Formula, Symmetry, System, observed, Functional, Result
Zr2NiSbP, P63/mmc, +1.2% biaxial strain in the (0001) plane, -, MACE-MPA-0 (machine-learned potential), strain energy per atom 3.248 meV atom⁻¹; mean in-plane stress σ∥ (positive = tensile) 2.320 GPa
UBiTe, P4/nmm, "+3% biaxial strain in the (001) plane, other dimensions held", "unstrained UBiTe (P4/nmm): saturation moment per atom 0.7333 μB (single crystal, along c, 2 K, VSM magnetisation against field)", rVV10, net magnetic moment μ 0.92 μB per atom
Ca-Rh-Zn compound Ca₂Rh₃Zn, R3̄m, +2% uniaxial strain along [0001], -, r²SCAN, cell length a 5.413 Å; lattice constant c 12.69 Å; D_calc 7.027 g/cm3; ⟨dNN⟩ 2.779 Å; shortest Zn–neighbor distance in the first coordination shell 2.630 Å; maximum first-shell bond length around zinc 2.630 Å
Mg-Ga compound Mg₇Ga, P6̄m2, on the lattice of Mg7Sn, -, MACE-MPA-0 (machine-learned potential), Voigt–Reuss–Hill shear modulus 14.67 GPa; E_Hill 37.94 GPa; C11 50.01 GPa; C12 21.03 GPa; C13 18.94 GPa; C33 56.89 GPa